Bi3SbTe6 (space group R-3m) / r²SCAN+D4 / V/N: 35 Å³/atom
Co2B (cobalt boride) (space group I4/mcm) / r2SCAN meta-GGA / V/N: 9 Å³/atom [measured: volume 8.85 Å³/atom (diffraction)]
BaAlSi (barium aluminum silicide) (space group P4/nmm) / r2SCAN meta-GGA / V/N: 30 Å³/atom
Sr3SnF2 (space group Cmcm) / r²SCAN+rVV10 / V/N: 27 Å³/atom
Cs3In2AlTe6 (cesium indium aluminum telluride) (space group I4/mcm) / r²SCAN+rVV10 / V/N: 38 Å³/atom
K3BiO3 (potassium bismuth oxide) (space group I-43m) / r²SCAN+rVV10 / V/N: 21 Å³/atom
Ba2NbAs3 (barium niobium arsenide) (space group Pnma) / r²SCAN+rVV10 / V/N: 31 Å³/atom
Zn3As2S2 (space group C222) / r²SCAN+rVV10 / V/N: 21 Å³/atom
Cs2BeAlTiO4(AsO4) (space group Pc) / HSE06 hybrid DFT / V/N: 17 Å³/atom
CaNiSi2O6 (space group C2/c) / r2SCAN meta-GGA / V/N: 11 Å³/atom [measured: volume 10.88 Å³/atom (diffraction)]
Sc8ThGe2S8 (space group C2) / r2SCAN meta-GGA / V/N: 20 Å³/atom
Hf2CAs2 (space group P-3m1) / r2SCAN meta-GGA / V/N: 19 Å³/atom
LiMg2AlTe4 (lithium magnesium aluminum telluride) (space group Pmn21) / r²SCAN+rVV10 / V/N: 32 Å³/atom
Eu3(BO3)2 (space group C2/c) / r2SCAN meta-GGA / V/N: 13 Å³/atom [measured: Eu3(BO3)2 (R-3c): volume 13.54 Å³/atom (diffraction)]
RbHf3N4 (rubidium hafnium nitride) (space group P63mc) / GGA-PBEsol / V/N: 13 Å³/atom
CaMg2N2 (space group P-3m1) / r2SCAN meta-GGA / V/N: 13 Å³/atom
In3Se4S (space group Cm) / r²SCAN+rVV10 / V/N: 27 Å³/atom
La3SbN (space group R-3m) / r2SCAN meta-GGA / V/N: 26 Å³/atom
LiNbO3-type NiTiO3 / HSE06 hybrid DFT / V/N: 10 Å³/atom [measured: NiTiO3 (R-3): volume 10.08 Å³/atom (diffraction)]
Cu3AsS4 (space group Pmn21) / HSE06+D3 / V/N: 18 Å³/atom [measured: volume 18.37 Å³/atom (diffraction)]
MoCr3C2N2 (space group Fmm2) / r2SCAN meta-GGA / V/N: 9 Å³/atom
CaBi2O4 (calcium bismuth oxide) (space group R-3m) / r²SCAN+U / V/N: 19 Å³/atom
Nb5GaGe3 (niobium gallium germanide) (space group P63/mcm) / r2SCAN meta-GGA / V/N: 16 Å³/atom
Ca2CoMnSi2O10 (space group P-1) / HSE06 hybrid DFT / V/N: 11 Å³/atom